DFT-PBEsol predicts that AlMgCa (Imma, no. 74) (wavelength: 300, thickness: 10) has a smallest principal plasma frequency ħω_p of 4.66 eV, a second-largest principal plasma energy ħω_p as a fraction of the largest of 0.78, a reflectivity at 300 nm of 60 %, a localized surface plasmon resonance quality factor −ε$_{1}$/ε$_{2}$ at 300 nm of 0.97, a CIE L* of 84 and a colour coordinate a* of 2. r²SCAN+rVV10 gives SrAs2 (I4/mmm) a flat-surface solar absorptance of 33 %, a localized surface plasmon resonance quality factor −ε$_{1}$/ε$_{2}$ at 633 nm of 4.15, a reflectivity at 633 nm of 69 %, a luminous transmittance in daylight (10 nm film) of 63 %, a reflectance contrast between polarisations at 633 nm of 73 points and a second-largest principal plasma energy ħω_p as a fraction of the largest of 1. DFT-r2SCAN gives shandite In$_{2}$Co$_{3}$S$_{2}$ an enthalpy of formation of -0.33 eV atom⁻¹. DFT (LDA) predicts that Nb$_{4}$HfC$_{3}$N$_{2}$ (R$\bar{3}$m, no. 166) has a 1/α at 30.4 nm (TDDFT) of 6.0 nm, a 1/α at 58.4 nm (TDDFT) of 6.6 nm, a R(30.4 nm) from TDDFT of 4.17 % and a R(58.4 nm) from TDDFT of 30.8 %. DFT-r2SCAN predicts that tetragonal STO has a calculated E$_{g}$^dir of 2.31 eV. In experiments on it, the band gap is 3.26 eV (perovskite, single crystal, 3 K, optical absorption). DFT-PBE gives Cu$_{2}$Zr$_{3}$Yb (P4/mmm, no. 123) an enthalpy of formation of -0.11 eV atom⁻¹. DFT-r2SCAN predicts that Zr$_{2}$NiN$_{2}$ (I4/mmm, no. 139) has a volume of 12.1 A^3/atom. DFT-r2SCAN predicts that sodium germanate (Cmc2$_{1}$, no. 36) has a mass density of 3.37 g/cc, an energy relative to competing phases of -61 meV/atom and an atomization energy per atom of 4.36 eV atom⁻¹. When it is measured, the density is 3.31 g/cm³ (295 K). r²SCAN+rVV10 predicts that Sr$_{3}$As$_{10}$P$_{4}$ (P2$_{1}$/c, no. 14) has a minimum optical phonon frequency at q = 0 of 36 cm⁻¹ and a highest zone-centre phonon wavenumber with the longitudinal-optical (LO) correction of 418 cm⁻¹. DFT-PBEsol predicts that AuCs$_{7}$C$_{58}$ (P2/m, no. 10) (wavelength: 633, thickness: 10) has a colour coordinate a* of 8, a b* of -11, a C*$_{ab}$ of 13, a flat-surface solar absorptance of 62 %, a luminous transmittance in daylight (10 nm film) of 88 % and a photon-energy span of the hyperbolic band of 1.19 eV. r²SCAN, averaged at 300 K gives coesite (silicon dioxide) a direction-averaged hole mass of 3.60 m_0. r²SCAN+rVV10 predicts that SnLi$_{2}$O$_{2}$ (P2$_{1}$/m, no. 11) has a static dielectric constant κ of 11.6. DFT-r2SCAN gives AuNaCs$_{2}$O$_{2}$ (Ibam, no. 72) a volume of 23.5 A^3/atom. r²SCAN+rVV10 gives SnGeTe2 (R3m) a mass density of 5.97 g/cc, an energy relative to competing phases of 18 meV/atom and an atomization energy per atom of 3.29 eV atom⁻¹. DFT-r2SCAN gives chalcopyrite CaGeN$_{2}$ a mass density of 4.45 g/cc and an atomization energy per atom of 4.68 eV atom⁻¹. Boltzmann equation in r²SCAN gives hexagonal LiZnSb (P63mc) a κ$_{l}$,avg at T = 300 K (r²SCAN) of 2.1 W m⁻¹ K⁻¹. r²SCAN, from the optical spectrum gives Co$_{2}$CaB$_{2}$ (I4/mmm, no. 139) an ω$_{p}$,intra of 2.16 eV. DFT-HSE06 predicts that TiNa$_{4}$Se$_{4}$ (Pnma, no. 62) has a calculated bandgap of 3.13 eV. DFT-HSE06 gives InBiBa$_{2}$O$_{6}$ (Fm$\bar{3}$m, no. 225) a calculated bandgap of 0.69 eV. DFT-HSE06 predicts that Li$_{11}$Si$_{6}$As$_{5}$Te$_{22}$ (C2, no. 5) has a calculated E$_{g}$^dir of 1.56 eV. DFT-r2SCAN predicts that CuSi$_{3}$P$_{4}$ (Pmm2, no. 25) has a magnetic moment of 0.00 μB per atom. DFT-r2SCAN gives RbAuI$_{4}$O$_{12}$ (C2, no. 5) an enthalpy of formation of -0.46 eV atom⁻¹. at 0 K, r²SCAN gives In$_{2}$Be$_{2}$Te$_{5}$ (C2, no. 5) a maximum clamped Pockels coefficient r^S of 7.47 pm/V, a clamped Pockels figure of merit n³r maximised over direction of 179.6 pm/V and a maximum ratio of clamped n³r to the dielectric constant in the field direction of 15.76 pm/V. r²SCAN, for the best-conducting or the mean polarisation predicts that Sn$_{2}$Zn$_{2}$Ba (P4/nmm, no. 129) has a lowest plasmon energy ħω_p (highest-conductivity or averaged polarization) of 11.46 eV. DFT-HSE06 predicts that sodium hydrogen difluoride (I4/mcm, no. 140) has a calculated bandgap of 9.46 eV. DFT-r2SCAN predicts that Na$_{5}$As$_{2}$H (R3m, no. 160) has a volume of 22.2 A^3/atom. DFT-PBEsol predicts that SnInNi$_{3}$S$_{2}$ (R$\bar{3}$m, no. 166) has a resistivity ρ at 300 K of 26.6 μΩ cm. DFT-r2SCAN gives ScAg$_{2}$YF$_{12}$ (P$\bar{1}$, no. 2) a calculated bandgap of 1.49 eV. DFT-r2SCAN predicts that α-silicon nitride has a wavenumber of the most intense infrared band in the 770–1250 cm⁻¹ region of 848 cm⁻¹, an intensity of the strongest IR band in the 770–1250 cm⁻¹ region relative to the total IR intensity at all frequencies of 27 %, a maximum IR mode intensity (770–1250 cm⁻¹) of 2463 km/mol per formula unit and a summed intensity of all IR-active modes within 770–1250 cm⁻¹ per unit volume of 110.23 km/mol per Å³. r²SCAN+rVV10 predicts that GeH3AsO6 (P63) has a mass density of 4.27 g/cc, an energy relative to competing phases of 24 meV/atom and an atomization energy per atom of 4.18 eV atom⁻¹. rev-vdW-DF2 gives InSCl (R3m, no. 160) a mass density of 4.06 g/cc. r²SCAN+rVV10 gives Rh$_{4}$BaNaAs$_{4}$ (Cmmm, no. 65) a flat-surface solar absorptance of 52 %, a localized surface plasmon resonance quality factor −ε$_{1}$/ε$_{2}$ at 1550 nm of 0.14, a reflectivity at 1550 nm of 61 % and a reflectance contrast between polarisations at 1550 nm of 8 points.